DFT results

Experimentally, CdO (Fm-3m) has a volume of 12.95 Å³/atom (diffraction).
Q: What does SCAN+rVV10 give for rhombohedral CdO in R3m?
A: The volume is 16 Å³/atom.

Q: What does GLLB-SC give for cubic Sr3AsBr3 in Pm-3m?
A: The calculated smallest direct gap is 3.467 eV.